Calculated properties

Within r2SCAN, tetragonal InAuCs2I6 (P4/mmm, No. 123) is found to have a calculated energy gap of 0.00 eV. trigonal AlGaIn4N6 (P3m1, No. 156) (+2% uniaxial strain along [11-20]) was studied in PBE, where its calculated energy gap equals 0.32 eV. MgGaAlSe4 (I-4) (at 2 GPa) was studied in r2SCAN, where its calculated energy gap equals 3.02 eV. Within PBEsol, Ga3V3N8 (P-6) (+1.6% uniaxial strain along [11-20]) (remark: doubtful: the gap is so narrow that the bands may be crossed or inverted) is found to have a calculated energy gap of 0.02 eV. YGa2AlN4 (P-42m) was studied in r2SCAN, where its calculated energy gap equals 1.94 eV. C54-titanium disilicide (+3% uniaxial strain along [001]) was studied in PBEsol, where its calculated energy gap equals 0.00 eV. When unstrained TiSi2 (Fddd) is measured, the band gap is 0 eV (a metal, no gap). Within HSE06@PBE, a nanosheet of SbNbC2 (-2.4% uniaxial strain in its plane, at right angles to a shortest lattice vector) is found to have a calculated energy gap of 1.25 eV. Within GW (G₀W₀@PBE), orthorhombic calcium chloride (Pnnm, No. 58) is found to have a calculated energy gap of 8.65 eV. When it is measured, the band gap is 10.5 eV (single crystal, XPS and quantum yield). monoclinic NbTa3C2 (P21/m, No. 11) was studied in PBEsol, where its calculated energy gap equals 0.00 eV. Ti2CO2 (I-4m2) (at 9 GPa) was studied in HSE06, where its calculated energy gap equals 1.57 eV. Within HSE06@PBE, Ba2BiTaO6 (R-3) is found to have a calculated energy gap of 3.76 eV. When Ba2BiTaO6 (R-3) is measured, the band gap is 3.2 eV (film, 40 nm, optical absorption). Within HSE06, orthorhombic MoWS4 (Pmma, No. 51) (at 2 GPa) is found to have a calculated energy gap of 1.19 eV. Experiment gives MoWS4 (alloy, P63/mmc) at ambient pressure a band gap of 1.4 eV (photoluminescence at ambient conditions).